DFT results

HfTe$_2$ [P$\bar{3}$m1, #164] by DFT-PBEsol => density of states N(E) averaged over approximately E$_F$ ± 0.2 eV 0.305 states/eV per atom, mean Fermi velocity ⟨v$_F$⟩ 5.240 10⁵ m/s
Mn$_2$FeNi$_3$ [Pmmm, #47], -1% uniaxial strain along [100] by DFT-PBE => density of states N(E) averaged over approximately E$_F$ ± 0.2 eV 1.186 states/eV per atom, spin polarization near E$_F$ 36.04 %, highest spin moment of any atom 2.338 μ_B
Nb$_3$CN$_2$ [Pmmn, #59], -1% biaxial strain in the (001) plane by DFT-PBE => calculated energy gap 0.00 eV
PdTeSe [C2/m, #12], -0.75% uniaxial strain along [010] by DFT-PBE => first-shell Pd bond distance (max.) 2.704 angstrom, strain averaged over the two transverse directions 0.268 %
Pb$_5$SSe$_2$Te$_2$ [R3m, #160], +1.2% biaxial strain in the (0001) plane by DFT-HSE06 => calculated lowest direct band-gap energy E$_{dir}$ 0.862 eV
wurtzite BN, +1.5% uniaxial strain along [0001] by DFT (LDA) => strain averaged over the two transverse directions -0.078 %
ZnPdAl2 [Fm-3m] by revPBE (remark: without LO-TO splitting) => top zone-centre optical mode 223 cm⁻¹
Zr$_3$Hf$_2$O$_{10}$ [C2/m, #12] by DFT-PBEsol => heat of formation -3.56 eV per atom
SrCaTi$_2$O$_6$ [Imm2, #44] by SevenNet-0 (machine-learned potential) => mean atomic volume 11.9 Å³/atom
2H-WSe$_2$ [P6$_3$/mmc, #194], +0.5% biaxial strain in the (0001) plane by GFN1-xTB (tight binding) => calculated lowest direct band-gap energy E$_{dir}$ 1.897 eV; vs experimental value: unstrained WSe2 (2H, P63/mmc): smallest direct gap 1.78 eV (single crystal, 117 K, A exciton series limit, n = 2 to 5, thickness above 200 nm, exciton absorption series)
HfGeO$_4$ [Cmmm, #65] by PW91 => orientationally averaged effective hole mass (harmonic average) 1.668 m_e
TiTa$_5$Ru$_6$ [P2/m, #10], at 12 GPa by DFT-r2SCAN => mean atomic volume 14.9 Å³/atom
Ga$_3$SbB$_2$N$_6$ [P3m1, #156] by PET-OMAD-S (machine-learned potential) (remark: doubtful: it includes the strain energy of another functional's geometry) => heat of formation 0.15 eV per atom
ScAlN$_2$ [R$\bar{3}$m, #166] by DFT-PBE => heat of formation -1.70 eV per atom
Co$_2$Ni$_2$Cu [R$\bar{3}$m, #166] by DFT-PBEsol => density of states N(E) averaged over approximately E$_F$ ± 0.2 eV 1.090 states/eV per atom, spin polarization near E$_F$ -69.65 %, highest spin moment of any atom 1.621 μ_B
Ti3AlC2 [P63/mmc], +1% uniaxial strain along [11-20] by DFT-PBE => density of states N(E) averaged over approximately E$_F$ ± 0.4 eV 0.323 states/eV per atom, energy relative to the unstrained structure 1.248 meV/atom, uniaxial normal stress (compression negative) 3.162 GPa
YScN$_2$ [I4$_1$/amd, #141] by PET-OMat-S+D3(BJ) (machine-learned potential) => bulk modulus B 176 GPa
Al$_4$SbP$_3$ [P$\bar{4}$3m, #215] by MACE-MPA-0+D3(BJ) (machine-learned potential) => min. optical phonon freq. at Γ (imag. as negative) 97.06 cm⁻¹
spinel Na$_2$MoO$_4$, +1% uniaxial strain along [001] by LAK => mean atomic volume 13.2 Å³/atom; vs experimental value: unstrained Na2MoO4 (Fd-3m): volume 13.50 Å³/atom (298 K, diffraction)
V4AlTe8 [F-43m] by DFT-PBE => heat of formation -0.37 eV per atom
VPtSi [F$\bar{4}$3m, #216] by DFT (LDA) => density of states N(E) averaged over approximately E$_F$ ± 0.2 eV 0.925 states/eV per atom, mean Fermi velocity ⟨v$_F$⟩ 1.677 10⁵ m/s, spin polarization near E$_F$ 82.77 %, highest spin moment of any atom 0.860 μ_B
alpha-Zr [P63/mmc], +1.12% shear strain between [0001] and [1-100] by DFT-PBE => mean nearest-neighbor separation 3.173 angstrom, shortest Zr–X distance (X in the first shell) 3.173 angstrom, first-shell Zr bond distance (max.) 3.233 angstrom
MoSeTe [P$\bar{3}$m1, #164], -2.4% biaxial strain in the (0001) plane by PBE+D3(BJ) => strain along the (0001) plane normal 1.076 %
Pb$_2$ZrTiO$_6$ [R3m, #160] by DFT-PBEsol => min. optical phonon freq. at Γ (imag. as negative) -67.20 cm⁻¹, mean high-frequency relative permittivity 6.916, polarization-averaged long-wavelength refractive index 2.630, signed birefringence (n$_ε$ − n$_ω$) -0.094; vs experimental value: PbZr0.5Ti0.5O3 (alloy, P4mm): refractive index 2.54 (film, ellipsometry at 633 nm); PbZr0.5Ti0.5O3 (perovskite, P4mm): electronic permittivity 5.64 (film, spectroscopic ellipsometry)